Simulation summary

When ordered RuGe$_{0.75}$Sn$_{0.25}$ [R3, No. 146] (+2.4% isotropic strain within the (0001) plane) is calculated with PBEsol, the mean atomic volume is 15.3 Å3/atom. When WCu$_5$ [P6$_3$22, No. 182] is calculated with PET-MAD-S 1.6 (machine-learned potential), the mean atomic volume is 12.3 Å3/atom. When ZnSn$_3$O$_4$ [P4mm, No. 99] is calculated with rev-vdW-DF2, the mean atomic volume is 17.7 Å3/atom. We ran PBE on CdZn$_5$O$_6$ [P3m1, No. 156] and found that its mean atomic volume is 13.0 Å3/atom. When As$_2$Te$_3$ [C2/m, No. 12] is calculated with PBE+D3(BJ), the mean atomic volume is 27.5 Å3/atom. In experiments on it, the volume is 28.47 Å³/atom (diffraction). When ordered In$_{0.5}$Ga$_{0.5}$Se [P3m1, No. 156] (-0.75% isotropic strain within the (0001) plane) is calculated with PBE+D3(BJ), the mean atomic volume is 26.6 Å3/atom. When Tl$_2$SnCl$_6$ [Fm$\bar{3}$m, No. 225] is calculated with r2SCAN, the mean atomic volume is 27.9 Å3/atom. Measurements on it find a volume of 27.53 Å³/atom (diffraction). We ran PET-OMAD-S+D3(BJ) (machine-learned potential) on WS2 [P63/mmc] (-1.5% biaxial strain in the (0001) plane) and found that its mean atomic volume is 16.1 Å3/atom. In the lab, unstrained WS2 (P63/mmc) shows a volume of 17.68 Å³/atom (diffraction). When FeCl$_2$ [P4$_2$/mnm, No. 136] is calculated with PET-OMat-S (machine-learned potential) (remark: not the ground state), the mean atomic volume is 21.1 Å3/atom. In experiments on FeCl2 (R-3m), the volume is 21.91 Å³/atom (diffraction). When AsBiSe$_2$Te [R3m, No. 160] is calculated with PBE+D3(BJ), the mean atomic volume is 26.6 Å3/atom. When ordered Ge$_{0.25}$Si$_{0.75}$ [P$\bar{4}$m2, No. 115] is calculated with MACE-MPA-0 (machine-learned potential), the mean atomic volume is 21.1 Å3/atom. We ran LDA on In$_3$B$_2$P$_2$As$_3$ [R3m, No. 160] and found that its mean atomic volume is 20.8 Å3/atom.